Calculated properties

Compound; Symmetry; Case; Method; Remark; Cell volume per atom [Å³/atom]; measured
Mg2Pt5Cu; I4/mmm, no. 139; -; DFT (r2SCAN); -; 14.8; -
ScInAl2N4; P-4m2; -1.2% biaxial strain in the (100) plane; DFT (r2SCAN); -; 12.4; -
HfLuB4; Pmmm, no. 47; -; PET-OMAD-S (machine-learned potential); -; 10.2; -
Zr2CAs; R3m, no. 160; -; rVV10; -; 16.9; -
Sb4Al4NAs7; R3m, no. 160; -; DFT (LDA); -; 24.6; -
B3AlN3As; Amm2, no. 38; at 1.5 GPa; DFT-PBEsol; -; 8.9; -
ZrFe4Au; F-43m, no. 216; ε_biax = -1% in the (001) plane; HISS; -; 14.8; -
MgHfIrAl; F-43m; -; PET-OMAD-S (machine-learned potential); -; 16.3; -
TlAt; Fm-3m, no. 225; -; SOGGA; -; 41.7; -
CsNaAu2F8; Imm2, no. 44; -; DFT-PBEsol; -; 17.3; -
Ti3Au; P4/mmm, no. 123; ε_biax = +1% in the (001) plane; HSE12s; -; 17.2; unstrained Ti3Au (Pm-3m): volume 17.83 Å³/atom (diffraction)
BaPdZn2Sn; Imm2, no. 44; at 2 GPa; DFT (r2SCAN); -; 22.7; -
Ti2ZnIn; P4/mmm, no. 123; -; r2SCAN+rVV10; -; 16.9; -
PtS; P42/mmc; -1% uniaxial strain along [100]; rVV10; -; 19.4; unstrained PtS (P42/mmc): volume 18.36 Å³/atom (diffraction)
YSi2NbO8; I-4m2, no. 119; -; DFT-PBEsol; -; 11.0; -
BaMgPd2Ag2; P-3m1, no. 164; -; AM05; -; 22.3; -
K2H2S; I4/mmm; -; PET-OMAD-S (machine-learned potential); -; 19.6; -
Ca2AsH; P-3m1; -; PET-MAD-S 1.6 (machine-learned potential); -; 25.1; -
Zr2GeSi2; C2/c, no. 15; -; DFT (r2SCAN); -; 17.3; -
K2BrClF2; I4mm, no. 107; -; hybrid DFT (HSE06); -; 24.0; -
PdSb2; Pnnm, no. 58; -; DFT (r2SCAN); -; 23.9; PdSb2 (Pa-3): volume 22.45 Å³/atom (diffraction)
Ra4SO3; C2/m, no. 12; -; PET-MAD-S 1.6+D3(BJ) (machine-learned potential); -; 27.3; -
TiNiGe; P-6m2, no. 187; -; DFT-PBEsol; -; 13.5; -
TiMnPb; P63/mmc; -; DFT-PBEsol; doubtful; 17.2; -
WNbRuNi; P-1; -; r2SCAN+rVV10; -; 14.2; -
MgTlInCl4; Cm; -; DFT (r2SCAN); -; 27.0; -
Cu2HgGeSe2Te2; Fmm2, no. 42; -; DFT (r2SCAN); -; 25.9; -
La3YGePTe2; Pm; -; DFT-PBEsol; -; 29.2; -
KRhS2; P-3m1; -; DFT-PBEsol; -; 19.7; -
Zn2CdS2Se; P3m1, no. 156; -; N12; -; 17.9; -
geikielite (MgTiO3); R-3; +3% biaxial strain in the (11-20) plane; rigid-ion Morse (force field); -; 11.0; unstrained MgTiO3 (R-3): volume 10.25 Å³/atom (diffraction)
WZ InP; -; -; r2SCAN+D3(BJ); -; 25.4; InP (F-43m): volume 25.27 Å³/atom (diffraction)